crystal & space group & case & theory & remark & result & lab value \\
\hline
K & Im-3m & - & PBEsol & - & electron-phonon coupling strength λ 0.125; electronic MFP λ_e (T = 300 K) 37.60 nm & electron–phonon coupling constant 0.13 (recommended thermodynamic lambda) \\
AlAgTi₂ & I4/mmm & - & PBEsol & - & formation energy -0.20 eV atom⁻¹ & - \\
HgCdS₂ & P4̄m2 & - & PBEsol & - & transverse acoustic velocity v_T in polycrystalline form 1.631 km/s; Debye characteristic temperature from elastic data 187.0 K & - \\
Mg₂BaSb₂ & P3̄m1 & 4.5 GPa & GW (G0W0 from PBE) & - & calculated band gap E_g 1.23 eV & - \\
AlInN₂ & P3m1 & - & GLLB-SC & - & electron effective mass m* 0.19 mₑ & - \\
3C-silicon carbide & - & +3.6% shear, axes [001] and [110] & r2SCAN & - & calculated minimum direct energy gap 4.799 eV & unstrained SiC (cubic, F-43m): smallest direct gap 6.0 eV (300 K) \\
Al₂NP & Pmc2₁ & lattice fixed to that of Ga₂NP & PBEsol & - & mean nearest-neighbour (NN) spacing 2.050 Å; average Al-site bond length (2 nearest neighbors) 1.970 Å & - \\
fergusonite lanthanum niobate & - & - & PBEsol & - & modulus of rigidity (Hill average) 54.83 GPa; VRH-averaged elastic modulus E 144.1 GPa; Poisson's ratio (Hill) 0.314; aggregate compressional wave velocity V_P 5.786 km/s; transverse acoustic velocity v_T in polycrystalline form 3.012 km/s; Debye characteristic temperature from elastic data 421.0 K & - \\
mercury telluride & F4̄3m & - & PBEsol & - & aggregate compressional wave velocity V_P 2.780 km/s; transverse acoustic velocity v_T in polycrystalline form 1.337 km/s; Debye characteristic temperature from elastic data 137.4 K & longitudinal speed of sound 2.76 km/s (298 K), Debye temperature 142 K (zinc blende, from elastic constants) \\
B1 barium oxide & - & 3 GPa & PBEsol & - & a-axis length 5.424 Å; mass per unit volume 6.381 g/cm^3; mean nearest-neighbour (NN) spacing 2.712 Å; shortest Ba nearest-neighbour distance 2.712 Å; first-shell Ba bond distance (max.) 2.712 Å; ΔV/V -3.494 % & BaO (Fm-3m) at ambient pressure: a = 5.52 Å (powder, X-ray diffraction); BaO (halite type, Fm-3m) at ambient pressure: density 6.02 g/cm³ \\
w-indium nitride & - & 10 GPa & PBEsol & - & ΔV/V -6.149 % & - \\
La2PSe & P4/mmm & - & LDA & - & density of states within about 0.4 eV of the Fermi energy 0.373 states/eV per atom; energy of mixing ΔE_mix (reference states: LaSe and LaP, both in space group Fm3̄m) -48.19 meV atom⁻¹ & - \\
hcp osmium & - & 6 GPa & PBEsol & - & compression modulus 464 GPa & Os (hcp, P63/mmc) at ambient pressure: bulk modulus 389 GPa (powder, 298 K, isothermal, third-order Birch-Murnaghan fit, quasi-hydrostatic, X-ray diffraction) \\
hexagonal sodium phosphide & - & +2% biaxial strain parallel to (0001) & PBEsol & - & strain-induced change in total energy 2.658 meV atom⁻¹; mean in-plane stress (negative in compression) 1.328 GPa & - \\
EuGe2-type calcium disilicide & - & - & r2SCAN & - & in-plane ρ_0 × λ (⊥ c) 33.05 10⁻¹⁶ Ω m²; ρ_0λ along c 58.53 10⁻¹⁶ Ω m²; ΔE (vs. R3̄m phase) 17.82 meV atom⁻¹ & - \\
SnPtO₂ & R3̄m & - & r2SCAN & - & mass per unit volume 9.774 g/cm^3; mean nearest-neighbour (NN) spacing 2.087 Å; a-axis length 3.299 Å; unit-cell parameter c 18.70 Å; average Sn-site bond length (6 nearest neighbors) 2.180 Å & - \\
beta-tin & - & 8 GPa & r2SCAN & - & cell volume per atom 24.6 Å3/atom & Sn (I41/amd) at ambient pressure: volume 27.06 Å³/atom (298 K, diffraction) \\
CuIn₂ & P3̄m1 & - & SevenNet-0 (machine-learned potential) & doubtful: it relaxed to a cell whose proportions differ from the given one's by over 8% & cell volume per atom 21.4 Å3/atom & - \\
L12 Pt3Sn & Pm-3m & - & PBEsol & - & formation energy -0.40 eV atom⁻¹ & formation enthalpy -200.8 kJ/mol (298 K, direct calorimetry) \\
rock-salt BaS & Fm-3m & +1.5% biaxial strain in the (111) plane & r2SCAN & - & harmonic average of the effective mass of holes over crystal directions 0.648 mₑ; strain-induced change in total energy 3.130 meV atom⁻¹; mean in-plane stress (negative in compression) 1.069 GPa & - \\
tetragonal PbTiO3 & P4mm & - & PBEsol & doubtful & unit-cell parameter c 4.257 Å & a = 3.904, c = 4.157 Å (295 K, experimental ambient value quoted from Joseph et al.) \\
W2CoNi & Pmmm & - & PBE & doubtful: it includes the strain energy of another functional's geometry & formation energy 0.05 eV atom⁻¹ & - \\
MoSrSe₄ & I4₁/a & - & PBE & - & harmonic average of the effective mass of holes over crystal directions 1.065 mₑ & - \\
zinc-blende ZnS & F-43m & - & PBEsol & - & compression modulus 80 GPa & bulk modulus 75.2 GPa (sphalerite, isotropic polycrystal average) \\
Ti2Cd & I4/mmm & -0.8% biaxial strain in the (001) plane & r2SCAN & - & calculated band gap E_g 0.00 eV & - \\
SnBeS₂ & P3m1 & - & PBEsol & without LO-TO splitting & highest phonon wavenumber at q = 0 (without LO–TO splitting) 591 cm-1 & - \\
CdAg₂Zr & Fm3̄m & - & PBEsol & - & calculated band gap E_g 0.00 eV & - \\
zinc blende cadmium sulfide & - & +4.5% biaxial strain parallel to (001) & PBEsol & doubtful & static ε_r 10.5 & unstrained CdS (P63mc): static permittivity 8.7 (300 K) \\
CaMg2 & P63/mmc & - & PET-OMAD-S (machine-learned potential) & - & cell volume per atom 27.6 Å3/atom & volume 28.74 Å³/atom (293 K, diffraction) \\
YScInN3 & I4mm & - & PET-MAD-S 1.6 (machine-learned potential) & - & modulus of rigidity (Hill average) 112.0 GPa; VRH-averaged elastic modulus E 277.2 GPa; C11 343.9 GPa; C12 72.69 GPa; C13 119.4 GPa; C33 272.5 GPa & - \\
Sr₂CaNBi & P4/mmm & - & PBEsol & - & mass per unit volume 5.563 g/cm^3; mean nearest-neighbour (NN) spacing 2.723 Å; average distance from Ca to its 2 nearest neighbors 2.439 Å; average distance from Sr to its 2 nearest neighbors 2.589 Å & - \\
SiO2 & Cc & - & revTPSS & doubtful: it includes the strain energy of another functional's geometry & formation energy -2.82 eV atom⁻¹ & formation enthalpy -907.4 kJ/mol (298.15 K, assessed thermochemical data) \\